1. MgCl2 (space group I-42d): N12 (remark: doubtful: it relaxed to a cell whose proportions differ from the given one's by over 8%) lowest ω_opt(Γ) (< 0 if imaginary) 86.13 cm⁻¹, mean high-frequency relative permittivity 1.955, direction-averaged n(0) 1.398, Δn (n_e − n_o) 0.005; vs measured: MgCl2 (R-3m): refractive index 1.6
2. Zr8AgAuIn2 (space group C2/m), under biaxial strain of +3% in the (001) plane, other dimensions fixed: GGA-PBEsol lowest ω_opt(Γ) (< 0 if imaginary) 56.80 cm⁻¹
3. MgSiO3 post-perovskite, -1% [010] uniaxial strain: r²SCAN+D4 lowest ω_opt(Γ) (< 0 if imaginary) 220.3 cm⁻¹, mean high-frequency relative permittivity 3.175, direction-averaged n(0) 1.782; vs measured: unstrained MgSiO3 (Pbca): electronic permittivity 2.69 (along b, 60 K, polarised infrared reflectance); unstrained MgSiO3 (clinoenstatite): refractive index 1.654 (at 589 nm, single listed index)
4. Ca2CdNSb (space group P4/mmm): GGA-PBEsol lowest ω_opt(Γ) (< 0 if imaginary) 41.13 cm⁻¹
5. BaSn2S3 (space group C2/c): r²SCAN lowest ω_opt(Γ) (< 0 if imaginary) 35.01 cm⁻¹, isotropic average of the lattice thermal conductivity tensor at room temperature 1.228 W/(m·K), Tr(κ_L)/3 at room temperature with zero isotopic mass variance 1.235 W/(m·K)
6. Fe4Ag5 (space group I4/mmm): GGA-PBEsol lowest ω_opt(Γ) (< 0 if imaginary) 74.88 cm⁻¹
7. Ti2WIn (space group P4/mmm): GGA-PBEsol lowest ω_opt(Γ) (< 0 if imaginary) 122.8 cm⁻¹, phonon contribution to the basal-plane electrical resistivity at room temperature 30.80 μΩ-cm, ρ_ph(300 K) along c 37.66 μΩ-cm, electron-phonon coupling parameter 0.429, mean free path of electrons at room temperature 4.837 nm
8. CaRuO4 (space group I41/a), (001) biaxial strain, ε = +0.5%: MACE-MPA-0 (machine-learned potential) lowest ω_opt(Γ) (< 0 if imaginary) 77.43 cm⁻¹
9. Zn3Cd2In2S8 (space group F222), (001) biaxial strain, ε = -1.2%: GGA-PBEsol lowest ω_opt(Γ) (< 0 if imaginary) 40.55 cm⁻¹
10. Sr2CuO3 (space group Immm), (010) biaxial strain, ε = -1%: GGA-PBEsol lowest ω_opt(Γ) (< 0 if imaginary) 121.8 cm⁻¹
11. Cu2GaAlS3Se (space group P1), on the lattice of Cu2InAlS3Se: GGA-PBEsol lowest ω_opt(Γ) (< 0 if imaginary) 76.75 cm⁻¹
12. Tl2YbCl4 (space group I4/mmm), same cell size and shape as Cs2YbCl4: GGA-PBEsol lowest ω_opt(Γ) (< 0 if imaginary) -43.98 cm⁻¹
13. Ba2Zn2PSbF2 (space group P4mm): PET-MAD-S 1.6 (machine-learned potential) lowest ω_opt(Γ) (< 0 if imaginary) 65.01 cm⁻¹
14. Nb6CN5 (space group R32): PET-OMat-S (machine-learned potential) lowest ω_opt(Γ) (< 0 if imaginary) 196.5 cm⁻¹
15. HfTaGaC (space group P-3m1), under biaxial strain of +1% in the (11-20) plane, other dimensions fixed: PET-MAD-S 1.6 (machine-learned potential) lowest ω_opt(Γ) (< 0 if imaginary) 57.18 cm⁻¹
16. Sb2AsS2 (space group C2/m), at 3 GPa: rVV10 lowest ω_opt(Γ) (< 0 if imaginary) 36.81 cm⁻¹